Computed values

Q: What does r2SCAN+D3(BJ) give for substitutional Sb on the Se site (Sb_Se) (site 5 of 7) in ordered W0.75Mo0.25Se1.75Te0.25 [Pm] (site fraction 1/28)?
A: The length of lattice vector a is 5.777 Å, the cell parameter along the b axis is 3.340 Å, the lattice parameter c is 13.19 Å, the average bond length at the dopant site (3 nearest neighbors) is 2.726 Å and the change in average atomic volume is 0.268 %.

Task: estimate the r2SCAN result for wolframite-type zinc tungstate.
Answer: length of lattice vector a 4.674 Å, cell parameter along the b axis 5.725 Å and lattice parameter c 4.913 Å
Experiment gives it a = 4.693, b = 5.721, c = 4.928 Å (diffraction, on the paper's own axes).

Q: What does r2SCAN give for Sr2IrZn [R3m]?
A: The length of lattice vector a is 4.342 Å, the lattice parameter c is 23.97 Å, the mass density is 5.511 g cm⁻³, the mean nearest-neighbour (NN) spacing is 2.850 Å and the shortest interatomic contact is 2.507 Å.

Q: What does HSE06 give for substitutional Ge on the As site (Ge_As) in Cs2SrCdAs2 [P-4m2] (site fraction 1/16)?
A: The length of lattice vector a is 5.020 Å, the lattice parameter c is 8.650 Å, the average bond length at the dopant site (4 nearest neighbors) is 3.037 Å and the change in average atomic volume is 0.431 %.